Calculated properties

When HfSiO4 in P63mc is calculated with DFT-PBE, the mean atomic volume is 23.3 A^3/atom. In the lab, HfSiO4 (I41/amd) shows a volume of 10.73 Å³/atom (diffraction).
We ran DFT (LDA) on PdPt$_3$Te$_4$ in Cm and found that its mean atomic volume is 22.1 A^3/atom.
When CaIrO$_2$S in P4/mmm is calculated with MACE-MPA-0 (machine-learned potential), the mean atomic volume is 15.3 A^3/atom.
We ran PET-OMat-S (machine-learned potential) on In$_4$N$_8$Sc$_3$Y in P3m1 and found that its mean atomic volume is 15.7 A^3/atom.